At the PBEsol+D3 level, ferroelectric NaNO2 (under uniaxial strain of +1% in the [010] direction) shows an energy difference ΔE with respect to the unstrained lattice of 0.226 meV atom⁻¹ and a uniaxial tensile stress (negative in compression) of 0.500 GPa. At the PBEsol level, Bi1 C2 Cu1 O6 [#148] shows a computed lowest direct band-gap energy E_dir of 1.059 eV. According to PBEsol, Fe2O3 [R-3c] has a V/N of 8.5 Å³/atom. Experiment gives Fe2O3 (C2/c) a volume of 10.07 Å³/atom (293 K, diffraction). At the PW91 level, B1 Ga1 P2 [#156] ((0001) plane strained biaxially by -1%) shows a lowest zone-center optical phonon frequency (negative if imaginary) of 115.9 cm⁻¹. At the PBE+D3(BJ) level, WTiMo2S8 [Pm] shows a mean density of states in a window of roughly ±0.4 eV centred on EF of 0.410 states/eV per atom. According to PET-OMAD-S (machine-learned potential), YScB2N4 [P4/mmm] has a V/N of 10.8 Å³/atom. According to PET-OMat-S (machine-learned potential), Ag1 Mn2 Ni1 [#123] has an enthalpy of formation of 0.11 eV/atom. At the PBE level, CaTi4S8 [R-3m] (+1% uniaxial strain along [11-20]) shows a V/N of 21.4 Å³/atom. At the LDA level, Ge2Ga2S5 [P-3m1] shows a mean density of states in a window of roughly ±0.2 eV centred on EF of 0.109 states/eV per atom. According to r²SCAN0, Mg4 S1 Se1 Te2 [#111] has a computed lowest direct band-gap energy E_dir of 3.669 eV. At the r2SCAN level, Pt1 Si1 Zr1 [#216] shows a Poisson's ratio (Voigt–Reuss–Hill average) of 0.316, an isotropic aggregate VP of 5.312 km s⁻¹, a transverse acoustic velocity vT in polycrystalline form of 2.754 km s⁻¹ and a Debye temperature from elastic wave velocities of 344.0 K. At the PBEsol level, As1 Ga1 In1 P1 [#160] (in the unit cell of InAlPAs) shows an average nearest-neighbor distance ⟨dNN⟩ of 2.428 Å and an average distance from the Ga site to its 4 nearest neighbors of 2.452 Å. At the MS2 level, ordered PdIn0.5Al1.5 [#42] shows a mean density of states in a window of roughly ±0.2 eV centred on EF of 0.398 states/eV per atom. At the MACE-MPA-0 (machine-learned potential) level, RuNi3GeSi3 [R3] shows a lowest zone-center optical phonon frequency (negative if imaginary) of 111.7 cm⁻¹. At the GFN1-xTB (tight binding) level, WMoS4 [P-6m2] (remark: doubtful: it relaxed to a cell whose proportions differ from the given one's by over 8%; without LO-TO splitting) shows a highest Γ-point phonon frequency of 445 cm⁻¹. At the SevenNet-0 (machine-learned potential) level, Ti2MnOs [Fm-3m] shows a lowest zone-center optical phonon frequency (negative if imaginary) of 102.6 cm⁻¹.